DFT results

Calculations on cubic carbon (C) [Fd-3m, cubic] with DFT-HSE06 (remark: without LO-TO splitting) yield a highest Γ-point phonon frequency of 1372 cm⁻¹. Experiment gives C (Fd-3m) a highest zone-centre phonon of 1332 cm⁻¹ (diamond, single crystal, Raman).
Calculations on hexagonal beryllium oxide (BeO) [P6_3/m, hexagonal] with DFT-HSE06 yield a calculated E_g of 8.2 eV. Experimentally, BeO (wurtzite, P63mc) has a band gap of 10.6 eV.
With DFT-r2SCAN, we obtain for orthorhombic V3Ag2 [Fmmm, orthorhombic] a volume per atom of 15 Å3/atom.
With DFT (LDA), we obtain for monoclinic Ti2ZnCl4 [C2/m, monoclinic] (pressure: 2 GPa) a lowest zone-centre optic mode frequency (negative when imaginary) of 20.51 cm⁻¹.